Computed values

* Zr2Sn2TeS3Se4, sheet: HSE06@PBE computed minimum direct energy gap 0.655 eV
* TaNb3P4 (C2), under biaxial strain of +1.5% in the (001) plane: DFT (PBEsol) atomic volume 15.9 Å3/atom
* 1T'-TaTe2 (C2/m), uniaxially strained by -3% along [100]: DFT-LDA electronic density of states near the Fermi level (within about 0.2 eV) 0.362 states/eV per atom
* SiO2 (I-4), under biaxial strain of +1.5% in the (110) plane: HSE06@PBE computed minimum direct energy gap 7.326 eV; vs observed: unstrained SiO2 (P42/mnm): optical gap 8.75 eV (single crystal, 290 K, optical absorption threshold)